DFT results

orthorhombic In2AlGaAs2Bi2 (Pmm2), superlattice with 1/1 periodicity | PBEsol | calculated density: 6.237 g/cm³ | average nearest-neighbor distance ⟨dNN⟩: 2.611 Å | a-axis length: 4.334 Å | lattice parameter b: 4.413 Å | length of lattice vector c: 12.45 Å | average nearest-neighbor distance around Al (CN = 4): 2.621 Å
CoO2, sheet | HSE06 | magnetic moment: 0.33 μB/atom
2H-ScCuO2 (P6_3/mmc) | PBEsol | average volume per atom: 12.6 Å3/atom [experimental value: volume = 12.79 Å³/atom (300 K, diffraction)]
alpha-Ge | PET-OMat-S (machine-learned potential) | average volume per atom: 24.0 Å3/atom [experimental value: volume = 22.64 Å³/atom (298 K, diffraction)]
Si3H, sheet | rev-vdW-DF2 | a-axis length: 3.848 Å | thickness excluding van der Waals radii: 10.11 Å
tetragonal TaSiC2 (I-42d) | PET-OMAD-S (machine-learned potential) | G_VRH: 69.73 GPa | Hill-averaged Young's modulus: 188.3 GPa | elastic tensor component C11: 303.4 GPa | elastic tensor component C12: 178.8 GPa | elastic tensor component C13: 167.2 GPa | elastic tensor component C33: 264.2 GPa
MoTe2, sheet, double layer, interlayer rotation 180°, Te at the Mo top site | rev-vdW-DF2 | electron affinity: 4.09 eV
C, sheet, bilayer, parallel stacking, C above a hollow site | r2SCAN+rVV10 | bilayer binding energy: 0.323 J/m2